ordered Ba2Si0.5Ge0.5O4 in No. 31 (P = 16 GPa) was studied in PBE0-1/3, where its calculated min. direct gap equals 8.355 eV.
B3 SrTe was studied in evGW@r2SCAN, where its calculated min. direct gap equals 4.980 eV. In the lab, SrTe (Fm-3m) shows a smallest direct gap of 3.6 eV (optical spectroscopy).
ordered Cd0.75Zn0.25Se in No. 38 ([010]–[100] shear strain: +2.4%) was studied in PBEsol, where its calculated min. direct gap equals 0.513 eV.
Ag2 Cl6 Na1 Sc1 in No. 148 ([1-100] axis strained uniaxially by +1%) was studied in HSE06 (remark: doubtful: the cell may not be fully relaxed), where its calculated min. direct gap equals 4.780 eV and its strain energy per atom equals 0.059 meV/atom.
ordered Hg0.4Zn0.6Se0.8Te0.2 in No. 160 (P = 6 GPa) was studied in r2SCANh, where its calculated min. direct gap equals 0.802 eV.
Within HSE06, Sc2 Se2 Te1 in No. 71 (biaxially strained by +1.5% in the (100) plane, cell otherwise fixed) is found to have a calculated min. direct gap of 2.151 eV.
Within HSE06, Cd1 S2 Sn1 in No. 164 is found to have a calculated min. direct gap of 1.243 eV.
ordered Cs0.25Rb0.25Li0.5I in No. 44 (-2% isotropic strain within the (100) plane) was studied in DSH, where its calculated min. direct gap equals 6.173 eV.
chalcopyrite AgGaS2 in I-42d (-1.5% biaxial strain in the (110) plane) was studied in HSE06, where its calculated min. direct gap equals 2.285 eV, its strain energy per atom equals 3.260 meV/atom and its mean in-plane stress σ_∥ (positive = tensile) equals -1.599 GPa. Experimentally, unstrained AgGaS2 (chalcopyrite, I-42d) has a band gap of 2.55 eV.
Si2SnGe in Cc (+2% uniaxial strain along [001], other dimensions held) was studied in MS-PBEl, where its calculated min. direct gap equals 0.874 eV.
Within B3LYP, rutile GeO2 ([110] axis strained uniaxially by +2%) is found to have a calculated min. direct gap of 3.841 eV. In the lab, unstrained GeO2 (rutile, P42/mnm) shows a band gap of 4.68 eV (10 K, optical absorption).
Within r2SCAN+D3(BJ)-ATM, ordered In0.4Ga0.2Al0.4Sb in No. 160 (P = 0.5 GPa) is found to have a calculated min. direct gap of 0.283 eV.